First-principles data

With HSE06+D3, we obtain for VAgCs2S4 (Fddd) a cell volume per atom of 29.1 Å^3/atom. Experimentally, it has a volume of 30.87 Å³/atom (diffraction).
With LDA, Reuss's bound, as under hydrostatic pressure, we obtain for 2H-molybdenum diselenide (P6_3/mmc) a bulk modulus K of 42 GPa. In the lab, it shows a bulk modulus of 45.7 GPa.
With RPA, we obtain for AlB2-type tantalum diboride (structure from r2SCAN relaxation) a cohesive energy (Ec) of 7.08 eV atom⁻¹. As measured, it has a cohesive energy of 502.9 kcal/mol (derived from the formation enthalpy).
With HSEsol, we obtain for zinc-blende GaSb (F-43m) a total (electronic + ionic) dielectric constant of 14.9. As measured, GaSb (F-43m) has a static permittivity of 15.69.
With PBE+D3, we obtain for ZnSnSb2 (I-42d) a ΔEf of 0.02 eV atom⁻¹.
Calculations on In5CoCe (P4/mmm) with DFT (r2SCAN) yield a site-resolved spin magnetic moment of Co of 1.08 Bohr magnetons.
With revPBE+D3, we obtain for spinel cadmium chromium selenide (remark: D3 may have made this false) a theoretical energy gap of 0.34 eV. Experimentally, CdCr2Se4 (Fd-3m) has an optical gap of 1.3 eV (spinel, 298 K).
With DFT (LDA), we obtain for TbN (Fm-3m) a bulk modulus K of 185 GPa. Experiment gives it a bulk modulus of 176 GPa (high-pressure X-ray powder diffraction to 43 GPa).
Calculations on Mn2Ta Laves phase with optB88-vdW (remark: in its own antiferromagnetic order) yield a magnetization M of 0.00 μ_B/atom.
Calculations on NaLiHSiB3O8 (P21/c) with PBE+D3 yield a cell volume per atom of 9.9 Å^3/atom. Experimentally, NaLiHSiB3O8 (P21/c) has a volume of 9.90 Å³/atom (298 K, diffraction).
With hybrid DFT (HSE06), we obtain for dolomite CaMg(CO3)2 (R-3) an electronic part of the relative permittivity (εel) of 2.57.
Calculations on P-phase sodium niobate (structure from r2SCAN relaxation) with evGW0 yield a theoretical direct gap Eg^dir of 4.43 eV. As measured, NaNbO3 (Pbcm) has a smallest direct gap of 4.45 eV (295 K, spectroscopic ellipsometry).